Simulation summary

Within PBE, Pb substituting for Bi (site 1 of 2) in ScBi2GaO6 [R3] (1 in 8) is found to have a total magnetic moment per cell of 0.998 Bohr magnetons and a highest spin magnetic moment among all atomic sites of 0.177 Bohr magnetons.

Within PBE, the (11-20) facet of trigonal In3TeSeS [No. 156] (6.2 Å thick film) is found to have a mean density of states in a window of roughly ±0.2 eV centred on E<sub>F</sub> of 0.189 states/eV per atom.

face-centered cubic Cu(111) surface (thickness t = 8.4 Å) was studied in PBEsol+D3, where its work function equals 4.61 eV. In the lab, it shows a work function of 4.94 eV (fcc, (111) face, photoemission spectral width with He I).

Within r²SCAN+D3(BJ), a two-dimensional crystal of Mo<sub>3</sub>S<sub>4</sub>SeTe [Cm] (3 monolayers) is found to have a cleavage energy E<sub>cl</sub> of 0.48 J/m2.

cobalt pentlandite (Co<sub>9</sub>S<sub>8</sub>) was studied in r2SCAN, where its cell length a equals 9.718 angstrom. As measured, it has a = 9.93 Å (X-ray powder diffraction).

Cs2TeSe2 [Cmc21] was studied in MACE-MPA-0 (machine-learned potential), where its aggregate shear-wave velocity V<sub>S</sub> equals 1.152 km s⁻¹ and its Debye temperature (elastic) equals 109.8 K.

ordered Hf<sub>0.5</sub>Zr<sub>0.5</sub>O<sub>2</sub>(100) surface [I-4m2] (thickness t = 4.0 Å) was studied in vdW-DF-C09, where its CBM depth below vacuum equals 2.85 eV.

A (11-20) slab of palladium telluride (PdTe) (thickness of about 10 Å, with substitution of the outermost Pd by Ca) was studied in PBEsol, where its work function equals 3.97 eV.

The (11-20) surface plane of calcium copper phosphide (CaCuP) [P6<sub>3</sub>/mmc] (thickness t = 8.0 Å) was studied in PBEsol, where its ionization potential (IP) equals 3.68 eV.

Within revPBE, ordered In<sub>0.5</sub>Ga<sub>0.25</sub>Al<sub>0.25</sub>Sb(11-20) surface [R3m] (thickness t = 9.1 Å) (remark: doubtful: it includes the strain energy of another functional's geometry) is found to have a specific surface energy of 0.33 J/m2.

ordered HgS<sub>0.5</sub>Se<sub>0.5</sub>(11-20) surface [P3m1] (thickness t = 4.3 Å) was studied in PBE+D3, where its theoretical band gap E<sub>g</sub> equals 1.58 eV.

Within PBE, ordered Ge<sub>0.25</sub>Si<sub>0.75</sub>(11-20) surface [P3m1] (slab thickness 5.8 Å, H-passivated) is found to have a theoretical minimum vertical band gap of 2.659 eV.

Within PBE+D3(BJ), a sheet of 2H-WSSe [P63mc] (2 layers) is found to have a mean distance to the closest neighbouring atom of 2.453 angstrom, a vertical distance between the top and bottom atoms of 9.505 angstrom and a mean layer spacing of 6.244 angstrom.

Within PBEsol, the (010) surface of In2O3 [Pbcn] (11.0 Å film) is found to have a specific surface energy of 1.43 J/m2.

Within r2SCAN, orthorhombic FeB<sub>4</sub>(001) surface (thickness t = 9.0 Å) (remark: doubtful) is found to have a mean density of states in a window of roughly ±0.2 eV centred on E<sub>F</sub> of 0.354 states/eV per atom.

Within PBEsol, As substituting for Ge (As<sub>Ge</sub>) in ordered CoGe<sub>0.25</sub>Si<sub>0.75</sub> [R3] (1 in every 4 substituted) is found to have a cell length a of 6.262 angstrom, a c-axis length of 7.707 angstrom, an average nearest-neighbor distance at the 13-coordinate dopant site of 2.559 angstrom and a volume change per atom of 0.141 %.